Calculated properties

Ac3GaO6 (space group Cmc21) by r2SCAN meta-GGA → electron density-of-states effective mass 0.39 m_0, electron effective mass in the lightest direction 0.38 m_0, m*e along the heaviest axis 0.40 m_0, interband spacing to the next-higher band at the electron band edge 1.45 eV, DOS effective mass md* for holes 8.27 m_0, mh* along the lightest direction 2.23 m_0
CsHg(CO3)F (space group P-6) by HSE06 hybrid DFT → calculated electronic band gap 3.54 eV
LiSrSb (space group P63/mmc) by r2SCAN+rVV10 → electron density-of-states effective mass 1.187 m_0, electron effective mass in the lightest direction 0.30 m_0, m*e along the heaviest axis 0.956 m_0, interband spacing to the next-higher band at the electron band edge 0.78 eV, DOS effective mass md* for holes 0.428 m_0, mh* along the lightest direction 0.14 m_0
KLaGeSe4 (space group P21) by r2SCAN meta-GGA → E_form -1.39 eV/atom
LiOs2Be7Si2 (space group P3m1) by r2SCAN meta-GGA → minimum over directions of the r2SCAN phonon-limited resistivity ρ at 300 K 47.21 uOhm cm, ρ_max/ρ_min over crystal directions in r2SCAN 1, phonon-limited resistivity at 77 K from the Ziman formula (r2SCAN) 3.81 uOhm cm, phonon-limited TCR at 300 K 0.481 % per K, Drude mean free time of electrons at 300 K from the r2SCAN functional 10.2 fs, unscreened plasma frequency ωp from the r²SCAN functional 3.19 eV
In2Te (space group P-3m1) by PBEsol with the coupling to phonons → Sommerfeld coefficient 3.66 mJ/(mol K²)
LiPHF5 (space group P4/n) by r2SCAN meta-GGA → V/N 12.8 Å³ per atom
NaAgSe (space group Pnma) by HSE06 hybrid DFT → calculated Eg (direct) 0.81 eV
Cs2YInCl6 (space group Fm-3m) by HSE06 hybrid DFT → calculated Eg (direct) 3.96 eV
MgTeCl6 (space group R3), gap: G0W0, wavelength: 226, thickness: 500 by r2SCAN+rVV10 with independent particles and G0W0's gap → polarization-dependent absorption edge shift 0.00 eV, α(226 nm) 133.01 per μm, theoretical maximum solar cell efficiency for a film 500 nm thick 0.0 %, ε∞ (IPA) 3.94, Abbe number 21.2
BaAl6Ge2 (space group P4/mmm) by r2SCAN, for the best-conducting or the mean polarisation → lowest plasmon energy (best-conducting or mean polarization) 13.18 eV
LuOs3B2 (space group P6/mmm) by r2SCAN meta-GGA → calculated density 16.20 g/cm3, energy relative to competing phases 90 meV atom⁻¹, atomisation energy per atom 7.21 eV/atom, total DOS at the Fermi energy 0.45 per eV per atom
Cs2SiOTe2 (space group P21/m) by HSE06 hybrid DFT → calculated Eg (direct) 3.03 eV
NaCd(SCN)3 (space group P63/m) by DD-r2SCANH with spin-orbit coupling → DD-r2SCANH minimum direct gap minus fundamental gap 0.06 eV
KNO3 (space group Pmmn) by r2SCAN meta-GGA → ε(0) 6.9 [experimental value: KNO3 (Pnma): static permittivity = 4.37 (powder, 293 K, radio-frequency dielectric measurement)]
Tl3InCl4 (space group Im-3m) by r2SCAN+rVV10 → calculated density 6.64 g/cm3, energy relative to competing phases 25 meV atom⁻¹, atomisation energy per atom 3.02 eV/atom
Li5Ir2PdPt2 (space group P-6m2) by r2SCAN+rVV10 → rms electron velocity at the Fermi level 6.97 10⁵ m/s, smallest principal plasma frequency 0.63 eV, ρ0λ along the worst transport axis 339.7 10⁻¹⁶ Ω m², intraband plasma frequency maximised over crystal directions 8.15 eV, plasma frequency anisotropy (ωp,max − ωp,min) 7.52 eV
CsIBr2 (space group R-3m) by rev-vdW-DF2 → E_form -1.02 eV/atom
titanite-type CaAlTaO5 by HSE06 hybrid DFT → calculated Eg (direct) 5.69 eV, calculated density 5.38 g/cm3, energy relative to competing phases -7 meV atom⁻¹
LiN3 (space group C2/m) by r2SCAN meta-GGA → calculated density 1.90 g/cm3, energy relative to competing phases -2 meV atom⁻¹, atomisation energy per atom 4.15 eV/atom [experimental value: density = 1.83 g/cm³ (298 K)]
ZrAl4C4 (space group P-3m1) by r2SCAN meta-GGA → calculated density 3.86 g/cm3, energy relative to competing phases 17 meV atom⁻¹, atomisation energy per atom 6.01 eV/atom, total DOS at the Fermi energy 0.14 per eV per atom
Na2GeS3 (space group Cmc21) by r2SCAN meta-GGA → E_form -0.98 eV/atom
antiperovskite Ca3GeN by r2SCAN+rVV10 → calculated electronic band gap 0.00 eV
CsKAu2 (space group Fm-3m) by HSE06 hybrid DFT → calculated Eg (direct) 1.78 eV
tetragonal Y2Ge2O7 by HSE06 hybrid DFT → E_form -2.72 eV/atom
hexagonal LiI by r2SCAN+rVV10 → V/N 32.1 Å³ per atom [experimental value: LiI (Fm-3m): volume = 27.00 Å³/atom (diffraction)]
ThTaN3 (space group Pm-3m) by r2SCAN meta-GGA → E_form -1.48 eV/atom
La2Zr3O9 (space group P-1) by r2SCAN meta-GGA → net magnetic moment μ 0.00 Bohr magnetons per atom
AcCuSnSe3 (space group Cmcm) by r2SCAN+rVV10 → ε(0) 33.2
RaPb2F6 (space group P-3m1) by HSE06 hybrid DFT → net magnetic moment μ 0.00 Bohr magnetons per atom
BaGe (space group Cmcm) by r2SCAN with spin-orbit coupling → E_inv (r2SCAN, negative for inverted bands) -2.01 eV
PdIBr (space group Pc) by r2SCAN+rVV10 → E_form -0.31 eV/atom